Q: What does SevenNet-l3i5 (machine-learned potential) give for CdAgNaGeO4 (I-4) (remark: without LO-TO splitting)?
A: The highest zone-center phonon frequency is 667 cm⁻¹.

Task: estimate the DFT (r2SCAN) result for Zn2AuCaSi (I4mm) (remark: without LO-TO splitting).
Answer: highest zone-center phonon frequency 336 cm⁻¹

Task: estimate the MACE-MPA-0 (machine-learned potential) result for KCa4Sb3 (P4/mmm) (remark: without LO-TO splitting).
Answer: highest zone-center phonon frequency 192 cm⁻¹

Task: estimate the PBEsol0 result for SnCaO3 (R3c) (remark: without LO-TO splitting).
Answer: highest zone-center phonon frequency 769 cm⁻¹

Task: estimate the DFT-PBEsol result for cubic BAs (F-43m) ((110) in-plane biaxial strain of -1%) (remark: without LO-TO splitting).
Answer: highest zone-center phonon frequency 709 cm⁻¹
In experiments on unstrained BAs (zinc blende, F-43m), the highest zone-centre phonon is 697.7 cm⁻¹ (single crystal, Raman spectroscopy).

Q: What does DFT (r2SCAN) give for CaGe4O9 (C2) ((010) in-plane biaxial strain of -1%) (remark: without LO-TO splitting)?
A: The highest zone-center phonon frequency is 917 cm⁻¹.

Task: estimate the rev-vdW-DF2 result for Li2CaS2 (P-3m1) (remark: without LO-TO splitting).
Answer: highest zone-center phonon frequency 388 cm⁻¹

Q: What does BLYP give for CdSnAsSb (R3m) (remark: without LO-TO splitting)?
A: The highest zone-center phonon frequency is 197 cm⁻¹.

Q: What does r2SCAN+D3(BJ) give for AgSrO2 (C2/m) (+2.4% strain applied along the [001] axis) (remark: without LO-TO splitting)?
A: The highest zone-center phonon frequency is 511 cm⁻¹.

Q: What does DFT (r2SCAN) give for Fe2Al3Ga (C2) (-0.5% biaxial strain in the (001) plane) (remark: without LO-TO splitting)?
A: The highest zone-center phonon frequency is 496 cm⁻¹.

Task: estimate the DFT-PBEsol result for AlInPSb (R3m) (remark: doubtful: differences from other cells or methods may come from unequal k-meshes, smearings or other settings; without LO-TO splitting).
Answer: highest zone-center phonon frequency 419 cm⁻¹

Q: What does MACE-MPA-0 (machine-learned potential) give for Fe2Mn2YLaP4 (C222) (remark: without LO-TO splitting)?
A: The highest zone-center phonon frequency is 359 cm⁻¹.

Task: estimate the MACE-MPA-0 (machine-learned potential) result for MgBa2S3 (Immm) (remark: without LO-TO splitting).
Answer: highest zone-center phonon frequency 238 cm⁻¹

Q: What does DFT (r2SCAN) give for WAlS4 (Cmmm) (+1.8% shear strain between [100] and [001]) (remark: without LO-TO splitting)?
A: The highest zone-center phonon frequency is 443 cm⁻¹.

Q: What does DFT (r2SCAN) give for Cu2SrO3 (Cmmm) (remark: without LO-TO splitting)?
A: The highest zone-center phonon frequency is 600 cm⁻¹.

Task: estimate the PET-OMat-S (machine-learned potential) result for V2Sn (I4/mmm) (+1% biaxial strain in the (100) plane) (remark: without LO-TO splitting).
Answer: highest zone-center phonon frequency 275 cm⁻¹